When Au8Mg7Zr in Pm-3m is calculated with DFT (r2SCAN), the formation energy from the elements is -0.60 eV/atom.
When LiNaO6P2 in C222 is calculated with hybrid DFT (HSE06), the formation energy from the elements is -2.28 eV/atom.
We ran DFT (r2SCAN) on Cu3Mg5Sc in C222 and found that its formation energy from the elements is -0.10 eV/atom.
When K2PtSe2 in Immm is calculated with DFT-PBE, the formation energy from the elements is -0.92 eV/atom.
We ran DFT (r2SCAN) on HfRb2S3 in C2/m and found that its formation energy from the elements is -1.66 eV/atom.
We ran r2SCAN+rVV10 on ClF3Hf in P21/c and found that its formation energy from the elements is -3.50 eV/atom.
We ran DFT (r2SCAN) on LaO6SbSi in P21/m and found that its formation energy from the elements is -2.57 eV/atom.
When MnRhSn in P4/nmm is calculated with DFT (r2SCAN), the formation energy from the elements is -0.37 eV/atom.
When Pt3Sn3Th2Zr in P3m1 is calculated with DFT (r2SCAN), the formation energy from the elements is -1.14 eV/atom.
When AgAsO3 in P-1 is calculated with DFT-PBEsol, the formation energy from the elements is -0.91 eV/atom.
When Br3CsNa2 in Immm is calculated with r2SCAN+rVV10, the formation energy from the elements is -1.85 eV/atom.
We ran r2SCAN+rVV10 on As4Te3 in R-3m and found that its formation energy from the elements is 0.05 eV/atom.
In experiments on BiAsO4 (phase not stated), the formation enthalpy is -795.21 kJ/mol (298.15 K). We ran DFT (r2SCAN) on bismuth arsenate in C2/c and found that its formation energy from the elements is -1.29 eV/atom.
We ran DFT-PBE on Cu4InU in F-43m and found that its formation energy from the elements is 0.08 eV/atom.
When Cs4Rb3GdO5 in R3 is calculated with DFT-PBE, the formation energy from the elements is -1.40 eV/atom.
When CuNi2Zr in Pmmn is calculated with DFT (r2SCAN), the formation energy from the elements is -0.32 eV/atom.
We ran DFT (r2SCAN) on K3NaO2 in P-4m2 and found that its formation energy from the elements is -1.16 eV/atom.
We ran r2SCAN+rVV10 on BeSe3Si in I-42d and found that its formation energy from the elements is -0.64 eV/atom.
When NaCuZrS3 in Cmcm is calculated with hybrid DFT (HSE06), the formation energy from the elements is -1.37 eV/atom.
When CsI4Tl in I4/mcm is calculated with r2SCAN+rVV10, the formation energy from the elements is -0.69 eV/atom.
When As3RbZn4 in P4/mmm is calculated with r2SCAN+rVV10, the formation energy from the elements is -0.38 eV/atom.
When CaGa2P2 in P63/mmc is calculated with hybrid DFT (HSE06), the formation energy from the elements is -0.77 eV/atom.
When NiPd2Zn in P4/mmm is calculated with DFT (r2SCAN), the formation energy from the elements is -0.29 eV/atom.
We ran r2SCAN+rVV10 on Cl5F2InSc2 in C2/m and found that its formation energy from the elements is -2.65 eV/atom.
When N2TaU in P63/mmc is calculated with DFT (r2SCAN), the formation energy from the elements is -1.42 eV/atom.
In experiments on FeMoO4 (C2/m), the formation enthalpy is -1060 kJ/mol (298 K, Kubaschewski's thermochemical tables). When beta-iron(II) molybdate is calculated with r2SCAN+U, the formation energy from the elements is -1.84 eV/atom.
We ran DFT (r2SCAN) on Ir7Ta in Fmmm and found that its formation energy from the elements is -0.27 eV/atom.
As measured, HgI2 (tetragonal, P42/nmc) has a formation enthalpy of -105.4 kJ/mol, or -0.3641 eV/atom (298 K). We ran r2SCAN+D4 on mercuric iodide in Pnma and found that its formation energy from the elements is -0.34 eV/atom.
We ran r2SCAN+rVV10 on PbSnF8 in I-4m2 and found that its formation energy from the elements is -2.39 eV/atom.
We ran DFT-PBEsol on AuH6Sr2 in I4/mmm and found that its formation energy from the elements is -0.46 eV/atom.
We ran r2SCAN+rVV10 on F3Hg3O2Tl in Cm and found that its formation energy from the elements is -1.17 eV/atom.
When CsPbBr2Cl in P4/mmm is calculated with r2SCAN+rVV10, the formation energy from the elements is -1.57 eV/atom.